First-principles data

LaVI5O16 [P2_1/c] / r²SCAN+rVV10 / net magnetization: 0.04 μ_B/atom
cubic niobium(IV) carbide / rev-vdW-DF2 / long-wavelength transverse optical (TO) phonon frequency: 529 cm^-1 [experimental value: zone-centre TO phonon 17 THz (zone-centre optical mode, TO and LO not distinguished)]
KAsSe2 [Cc] / revTPSS / lattice parameter a: 7.859 Å / b-axis length: 11.013 Å / lattice parameter c: 12.696 Å / β angle: 106.92 degrees
rutile zinc difluoride [P4_2/mnm] / r²SCANh / calculated bandgap energy: 5.55 eV [experimental value: band gap 7.0 eV]
SrMgSnSe4 [Fdd2] / r²SCAN+D4 / V/N: 28.8 A^3/atom [experimental value: volume 28.47 Å³/atom (293 K, diffraction)]
tetragonal zircon BiVO4 [I41/amd] / r²SCAN+D4 / lattice parameter a: 7.279 Å / lattice parameter c: 6.435 Å [experimental value: a = 7.305, c = 6.463 Å (300 K, synchrotron powder XRD)]
dioptase (CuSiO3·H2O) / HSEsol / ΔE_f: -1.73 eV atom⁻¹ [experimental value: formation enthalpy -324.8 kcal/mol for CuSiO3(H2O) (dioptase)]
silver(I) molybdate [Fd-3m] / r²SCAN+D3 (remark: D3 may have made this false) / electronic dielectric constant: 4.90
L21 Ru2MnGa / RPBE / Mn spin moment: 2.68 Bohr magnetons
Heusler Co2FeGe / AM05 / net magnetization: 1.34 μ_B/atom [experimental value: saturation moment per atom 1.42 μB (polycrystal, saturation magnetisation at 5 K)]
pyrochlore lanthanum zirconium oxide / rev-vdW-DF2 / lattice parameter a: 10.806 Å [experimental value: a = 10.793 Å (298 K)]
YbIn3 [Pm-3m] / RPBE / ΔE_f: -0.32 eV atom⁻¹
η-AuSn4 [Ccce] / AM05 / lattice parameter a: 6.535 Å / b-axis length: 11.674 Å / lattice parameter c: 6.517 Å [experimental value: a = 6.516 Å (298 K, Bond X-ray diffractometry, on the paper's own axes)]
K4Ge(P2S6)2 [C2/c], at the r2SCAN+rVV10 geometry / HISS / calculated bandgap energy: 3.60 eV [experimental value: K4Ge(P2S6)2 (monoclinic): band gap 3.0 eV (single crystal)]
cadmium tin diphosphide chalcopyrite, at the r2SCAN+rVV10 geometry / r²SCAN+rVV10 with independent particles and r²SCAN+rVV10's gap (remark: at long wavelengths) / refractive index: 3.31 / birefringence Δn: 0.0243 [experimental value: refractive index 3.1 (chalcopyrite, at 1600 nm)]
Mg10Si3O14(OH)4 [Pnn2] / PBE0 / ΔE_f: -2.58 eV atom⁻¹ [experimental value: Mg10Si3O14(OH)4 (superhydrous B, Pnnm): formation enthalpy -9328 kJ/mol (298 K, drop-solution calorimetry)]